First-principles data

In experiments on unstrained CdS (P63mc), the electron mass is 0.2 m_e (0 K).
Task: estimate the PBE result for zinc-blende CdS (F-43m) (+3% biaxial strain in the (111) plane, other dimensions held).
Answer: conduction-band effective mass 0.11 m0

Experiment gives MgAg (Pm-3m) a bulk modulus of 66.2 GPa (single crystal, 250 K, adiabatic).
Q: What does r2SCAN give for B2 MgAg?
A: The compression modulus is 71 GPa.

Measurements on In (I4/mmm) find a volume of 26.14 Å³/atom (diffraction).
Q: What does PBE give for In (I-43m)?
A: The V/N is 28 Å^3/atom.

Task: estimate the r2SCAN result for vacancy-ordered double perovskite Cs2HfCl6.
Answer: compression modulus 12 GPa

Task: estimate the PBE result for palladium nickel germanide (PdNi3Ge4) (Pm) (-2.25% [001] uniaxial strain).
Answer: theoretical bandgap 0.0 eV

Q: What does EAM (force field) give for CoNi2Cu2 (R-3m)?
A: The C44 is 58.83 GPa.

Q: What does PET-OMAD-S (machine-learned potential) give for In2AlAsSb2 (I-4m2)?
A: The V/N is 31 Å^3/atom.

Q: What does LDA give for ordered Zr0.5Ti0.5Sn (Pmn21) (-2.25% (010) biaxial strain)?
A: The E(ε) − E(0) is 7.737 meV per atom and the average in-plane stress (tensile positive) is -2.583 GPa.

Task: estimate the r2SCAN result for ordered IrNi3Ge0.5Si3.5 (Pm) (-1% (001) biaxial strain).
Answer: a 5.145 Å, cell parameter along the b axis 3.379 Å, length of lattice vector c 11.64 Å, theoretical density 8.252 g cm⁻³, average nearest-neighbor distance ⟨d_NN⟩ 2.306 Å and shortest bond length from Ir to its first coordination sphere 2.326 Å

Q: What does PBEsol give for chalcopyrite MgSiN2 (I-42d) (+3% uniaxial strain along [110])?
A: The average transverse strain is -1.206 %.

Task: estimate the PBE result for L10 TiGa.
Answer: D(E) averaged from about 0.2 eV below to about 0.2 eV above E_F 0.710 states/eV per atom and avg. Fermi velocity v_F 4.224 10⁵ m/s

Q: What does PBEsol give for BAl4As3Sb2 (R3m)?
A: The formation energy from the elements is 0.0 eV per atom.

When Ni3S2 (R32) is measured, the volume is 13.60 Å³/atom (diffraction).
Q: What does PBE give for heazlewoodite (Ni3S2)?
A: The V/N is 14 Å^3/atom.

Task: estimate the PBE result for MnFePdNi5 intermetallic (Amm2) (ε = -3.6% along [010], all other strain components zero).
Answer: magnetic moment per atom 1.2 μ_B/atom

As measured, ScN (Fm-3m) at ambient pressure has a volume of 10.94 Å³/atom (diffraction).
Q: What does PBEsol give for scandium nitride (ScN) (Fm-3m) (pressure: 16 GPa)?
A: The V/N is 10 Å^3/atom.

Q: What does GFN1-xTB (tight binding) give for ordered Si0.5Sn0.5 (Imm2)?
A: The V/N is 27 Å^3/atom.

Task: estimate the r2SCAN result for Ag3Mo (Fm-3m) (remark: not the ground state; doubtful: the cell isn't fully relaxed).
Answer: D(E) averaged from about 0.2 eV below to about 0.2 eV above E_F 1.084 states/eV per atom, avg. Fermi velocity v_F 2.297 10⁵ m/s, spin polarization around the Fermi energy -18.87 % and largest on-site spin moment 0.092 μ_B

Task: estimate the vdW-DF result for lead tin telluride (PbSnTe2) (P4/mmm) (+0.75% [100] uniaxial strain).
Answer: E(ε) − E(0) 0.254 meV per atom and uniaxial stress (+ tensile, − compressive) 0.334 GPa

Task: estimate the WC result for copper manganese phosphide (CuMnP) (P4/nmm) (-2.4% [100] uniaxial strain).
Answer: magnetic moment per atom 0.0 μ_B/atom

Task: estimate the PBEsol result for ordered SnS1.5Se0.5 (Ima2) (+1% (001) biaxial strain).
Answer: theoretical E_g^dir 0.652 eV

Q: What does PBEsol give for MoRu intermetallic (P-6m2) (+1% [11-20] uniaxial strain)?
A: The D(E) averaged from about 0.2 eV below to about 0.2 eV above E_F is 0.914 states/eV per atom, the avg. Fermi velocity v_F is 4.995 10⁵ m/s, the E(ε) − E(0) is 1.285 meV per atom and the uniaxial stress (+ tensile, − compressive) is 2.820 GPa.

Task: estimate the r2SCAN+D3(BJ) result for alpha-Sn.
Answer: D(E) averaged from about 0.2 eV below to about 0.2 eV above E_F 0.023 states/eV per atom

Task: estimate the PBE result for tungsten molybdenum oxide (W2MoO9) (P-3m1) (+2% (0001) biaxial strain).
Answer: V/N 14 Å^3/atom

Q: What does PBEsol give for ordered Al0.5In0.5GaO3 (P-3m1) (-0.5% (0001) biaxial strain)?
A: The E(ε) − E(0) is 0.732 meV per atom and the average in-plane stress (tensile positive) is -1.975 GPa.

Task: estimate the PBEsol result for ordered CrAl0.5Ga0.5O3 (R3) (remark: not the ground state).
Answer: magnetic moment per atom 0.6 μ_B/atom

Q: What does PET-OMAD-S (machine-learned potential) give for ordered In0.5Al0.5N (I-42d)?
A: The V/N is 13 Å^3/atom.

Q: What does HSE06@PBE give for a 2D slab of ordered Cd0.75Zn0.25Br2?
A: The valence band maximum below the vacuum level is 7.8 eV.

Q: What does GFN1-xTB (tight binding) give for titanium vanadium carbide (TiVC2) (Fd-3m)?
A: The V/N is 9 Å^3/atom.

Task: estimate the PBEsol result for FePtNi6 (Fm-3m).
Answer: compression modulus 230 GPa

Task: estimate the r2SCAN result for ScCuSTe (Pmm2) (-1% [001] uniaxial strain).
Answer: a 4.041 Å, cell parameter along the b axis 4.817 Å, length of lattice vector c 4.445 Å, theoretical density 5.146 g cm⁻³, average nearest-neighbor distance ⟨d_NN⟩ 2.460 Å and shortest bond length from S to its first coordination sphere 2.327 Å

In the lab, Fe (Fm-3m) shows a Young's modulus of 120 GPa (austenite (fcc), 1185 K, dynamic technique) and a C11 of 154 GPa (γ (fcc), single crystal, 1428 K, adiabatic, approximate). In the lab, Fe (Im-3m) shows a shear modulus of 81 GPa (industrial pure iron).
Q: What does PBE give for γ-Fe (remark: not the ground state)?
A: The D(E) averaged from about 0.2 eV below to about 0.2 eV above E_F is 1.480 states/eV per atom, the avg. Fermi velocity v_F is 3.774 10⁵ m/s, the spin polarization around the Fermi energy is 14.83 %, the Hill shear modulus is 138.6 GPa, the Hill-averaged Young's modulus is 341.1 GPa and the C11 is 334.9 GPa.

Task: estimate the LDA result for ordered Sn0.4Si0.6 (Cm) (+2% biaxial strain parallel to (001), zero out-of-plane strain).
Answer: E(ε) − E(0) 9.707 meV per atom and average in-plane stress (tensile positive) 2.954 GPa